| Formula | Space group | System | Theory | Remark | Result | experiment |
|---|---|---|---|---|---|---|
| stannite-type Cu<sub>2</sub>HgGeTe<sub>4</sub> | - | - | HSE03 | - | computed band gap 0.21 eV | - |
| orthorhombic CuInSTe | I2<sub>1</sub>2<sub>1</sub>2<sub>1</sub>, No. 24 | - | MACE-MPA-0+D3(BJ) (machine-learned potential) | - | lowest optical phonon at the zone centre (negative if imaginary) 53.24 cm⁻¹ | - |
| hR24-WB<sub>3</sub> | - | - | HSE | - | computed band gap 0.00 eV | - |
| wurtzite-stannite Ag<sub>2</sub>ZnSiS<sub>4</sub> | - | - | GGA-PBEsol | - | hole mass (harmonic mean over directions) 1.087 m_e; shear modulus (Hill average) 22.32 GPa; Young's modulus (Hill average) 60.62 GPa; Poisson's ratio (Hill average) 0.358; longitudinal speed of sound in a polycrystal 4.732 km/s | - |
| Bi2Te3-type In<sub>2</sub>Te<sub>3</sub> | - | +1.2% uniaxial strain along [0001] | rVV10 | - | density of states within about 0.2 eV of the Fermi level 0.330 states/eV per atom; energy relative to the unstrained cell 0.485 meV/atom; uniaxial stress, positive in tension 0.393 GPa | - |
| monoclinic MgGeO<sub>3</sub> | P2<sub>1</sub>/m, No. 11 | - | SevenNet-0+D3(BJ) (machine-learned potential) | - | volume 12.1 Å³ per atom | MgGeO3 (C2/c): volume 10.88 Å³/atom (293 K, diffraction) |
| Nb2PtAl3 | P63/mmc | - | GGA-PBEsol | - | lowest optical phonon at the zone centre (negative if imaginary) 82.74 cm⁻¹; resistivity from phonons at 300 K (in the basal plane) 32.00 μΩ cm; resistivity from phonons at 300 K (along c) 8.866 μΩ cm; electron-phonon coupling constant λ 0.137; electrons' mean free path at 300 K 16.49 nm | - |
| rhombohedral TaV<sub>2</sub>MoSe<sub>6</sub> | R3, No. 146 | at 5 GPa | GGA-PBEsol | - | density of states within about 0.2 eV of the Fermi level 0.667 states/eV per atom; spin polarisation near the Fermi level 24.88 %; largest spin moment on one atom 0.855 μB | - |
| orthorhombic MgVO<sub>3</sub> | Cmcm, No. 63 | +0.8% biaxial strain in the (100) plane | PET-OMat-S (machine-learned potential) | - | volume 14.7 Å³ per atom | unstrained MgVO3 (Cmmm): volume 13.88 Å³/atom (diffraction) |
| cubic CdPb<sub>3</sub>Se<sub>4</sub> | Pm-3m, No. 221 | - | HSE | - | bulk modulus 53 GPa | - |
| trigonal Ba<sub>2</sub>CoZnO<sub>2</sub>Se<sub>2</sub> | P3m1, No. 156 | on the lattice of Sr2CoZnO2Se2 | HSE | without LO-TO splitting | top optical phonon 658 cm⁻¹ | - |
| Sc2Pt3Al | R-3m | - | rMS-RPBEl | - | density of states within about 0.2 eV of the Fermi level 0.467 states/eV per atom | - |